DFT results

tetragonal ordered Cs0.5K0.5HCl2 [I422, No. 97] by PBEsol → second-order elastic constant C44 4.65 GPa, arithmetic mean of the Voigt and Reuss shear moduli 3.76 GPa, modulus of elasticity (Hill average) 10.39 GPa, Poisson's ratio (Voigt–Reuss–Hill average) 0.382
Rb2Na2SeTe [P4mm] by LDA (remark: doubtful) → directionally averaged hole effective mass (harmonic mean) 0.926 m_0
tetragonal Co2NiCdN [P4/mmm, No. 123], on the lattice of Co2NiZnN by PBEsol → net magnetization 0.2 Bohr magnetons per atom
orthorhombic iron diantimonide (FeSb2) [Pnnm, No. 58] by OFR2 → volume 19 Å^3/atom [experimental value: volume = 20.32 Å³/atom (diffraction)]
Sn2GeSi2 [R-3m], +1.6% biaxial strain in the (0001) plane by LDA → volume 26 Å^3/atom
monoclinic TaW2Ru [Pm, No. 6] by HSE12s → volume 16 Å^3/atom
HfZrZnIn [I4/mmm] by r2SCAN → density of states within about 0.2 eV of the Fermi energy 0.790 states/eV per atom
Sr2CrNbO6 [C2/m], +1% uniaxial strain along [010] by HSE06 (remark: not the ground state) → length of lattice vector a 9.608 Å, lattice parameter b 5.614 Å, c 5.558 Å, mass density 5.651 g/cm3, mean nearest-neighbor separation 2.096 Å, minimum first-shell coordination distance d_min of Sr 2.596 Å
tetragonal SrScAs [P4/nmm, No. 129] by PBEsol → incompressibility 23 GPa
monoclinic Zn2Ga2Sn2BiSb5 [C2, No. 5] by LDA (remark: doubtful: it includes the strain energy of another functional's geometry) → ΔE_f 0.0 eV/atom
VNb6In [Pm-3] by PBEsol → Poisson's ratio (Voigt–Reuss–Hill average) 0.322, longitudinal sound velocity v_l (polycrystalline) 5.650 km s⁻¹, v_t (polycrystal) 2.894 km s⁻¹, Debye temperature (elastic) 372.1 K
trigonal Pt7Ni2 [P-31m, No. 162], +1.6% biaxial strain in the (11-20) plane by PBEsol → lowest optical phonon frequency at Γ (imaginary shown as negative) 60.95 cm^-1